Calculated properties

Al$_3$BC$_3$ (#185), (11$\bar{2}$0) surface plane
functional: r²SCAN
ionization potential: 4.64 eV

Ga$_2$Ta (#180)
functional: r²SCAN
formation energy: -0.04 eV/atom

AlCdAsS (#160)
functional: r²SCAN
electronic permittivity by r2SCAN: 6.84

In$_4$As$_3$P (#25), interstitial Mn atom
functional: r2SCAN+rVV10
change of the cell's net moment with one Mn atom added: 4.93 μB

WLi$_3$O$_4$ (#13)
functional: r²SCAN
formation energy: -2.26 eV/atom

Zr$_5$C$_3$N$_2$ (#166), native C interstitial
functional: r²SCAN
binding energy of one added C atom: -3.78 eV
volume that one added C atom takes up: 11.2 Å³
change of the cell's net moment with one C atom added: 0.00 μB

Fe3Co2Al3 (R3m), (11-20) surface
functional: RPBE
adsorption energy of whole N2 in RPBE: -0.51 eV

AlCa$_3$Sb$_3$ (#62)
functional: r²SCAN
bulk modulus: 41 GPa
expt.: bulk modulus 39.1 GPa (polycrystal, 300 K, ultrasonic sound velocities)

double perovskite barium magnesium tungstate (#225)
functional: r²SCAN
bulk modulus: 136 GPa
expt.: bulk modulus 137 GPa (powder, high-pressure equation of state)

Fe$_3$Mn$_5$ (#65), (111) surface plane
functional: r²SCAN
surface energy: 2.19 J/m2

Ni$_6$WNb (#25), (001) surface plane
functional: PET-MAD, on structures that it relaxed and DFT didn't
remark: on the first side of (001), S next to Ni, H to Nb and Ni
energy of H2S's fragments side by side by a learned potential, which relaxed the structures: -2.34 eV

Zr$_4$O (#221)
functional: r²SCAN
density: 6.72 g/cm³
cohesive energy: 6.30 eV/atom
states at Fermi level: 0.662 per eV per atom